DFT results

compound	space group	lab value	theory	remark	ΔE_f [eV atom⁻¹]
Al3GaAsSb3	Pmm2	-	optB88-vdW	-	-0.3
HfRuSi	Pnma	-	PET-OMAD-S (machine-learned potential)	-	-0.9
LaN2	C2/c	-	HSE06	-	-0.8
vacancy-ordered double perovskite Rb2SnCl6	-	formation enthalpy = -1529 kJ/mol (powder, 298 K, solution calorimetry)	r²SCAN+SOC	-	-1.8
BaY3Pd	Pm-3m	-	PBEsol	-	-0.2
CsKLi2ZrTe4	P2, #3	-	WC	doubtful: it includes the strain energy of another functional's geometry	-1.0
GaSb2BAs4	P3m1, #156	-	r²SCAN-L	-	0.2
ZrInAl2	I-4m2, #119	-	MS1	-	-0.4
MgFe2SiP	I4mm, #107	-	vdW-DF-cx	doubtful: it includes the strain energy of another functional's geometry	-0.5
Na2SrSnTe4	I-42m, #121	-	LDA	doubtful: it includes the strain energy of another functional's geometry	-0.8
Sr4Sc4In3Ga	I4mm	-	PBEsol	-	-0.3
Mg2IrPtCu4	I4/mmm, #139	-	r2SCAN	-	-0.3
Ni2AuGa	P4/mmm, #123	-	SCAN	-	-0.2
Hf3Ru2Cu	P4/mmm, #123	-	MACE-MPA-0 (machine-learned potential)	-	-0.6
NiPt2	I4/mmm, #139	-	r2SCAN	-	-0.1
GaAlIn2PAs3	Pmm2, #25	-	PBEsol	-	-0.3
ScRuNiZn	Pmmm, #47	-	LDA	-	-0.4
Ta6Zn2AlIn3	I4mm, #107	-	PET-OMAD-S (machine-learned potential)	-	0.1
MnVF6	R-3	-	r²SCAN+rVV10	-	-3.1
ZnSiN2	R-3m, #166	-	optB88-vdW	doubtful: it includes the strain energy of another functional's geometry	-0.6
BeHgMgTe3	Imm2	-	GAM	-	0.0
LaC	I-43m	-	LDA	doubtful: it includes the strain energy of another functional's geometry	0.9
Zr5MoC2N4	P-6m2, #187	-	OFR2	-	-1.3
Al3B2P3As2	R3m, #160	-	r2SCAN	-	-0.3
Nb2Hf2GeSi	P4mm	-	MACE-MPA-0 (machine-learned potential)	-	-0.4
TiNbAl	P6_3/mmc, #194	-	PET-MAD-S 1.6 (machine-learned potential)	-	-0.4
InAl3N3As	P3m1, #156	-	r²SCAN+D4	doubtful: it includes the strain energy of another functional's geometry	-0.7
RuNi4	R-3m, #166	-	HSE06	doubtful: the cell isn't fully relaxed	0.0
NaRhF6	R-3	-	r2SCAN	-	-2.0
Mg3Sc4Hf	P4/mmm, #123	-	HSE06	doubtful: it includes the strain energy of another functional's geometry	0.0
ZrV2N	P4/nmm, #129	-	PET-OMAD-S (machine-learned potential)	-	-1.0
Sr3CaAg6In2	Pm, #6	-	LDA	doubtful: it includes the strain energy of another functional's geometry	-0.3